Task: estimate the GGA-PBE result for the neutral point defect Li(i) in AlGa3Sb4 (P-43m, cubic) (supercell size: 32 atoms).
Answer: maximum host-atom displacement Δr_max 0.093 Å

Q: What does r²SCAN+rVV10 give for fcc Ir(110) (Fm-3m, cubic) (t_film = 12.2 Å)?
A: The vacuum work function is 5.1 eV.
As measured, it has a work function of 5.42 eV (single crystal, (110) face, recommended value from a review of measurements).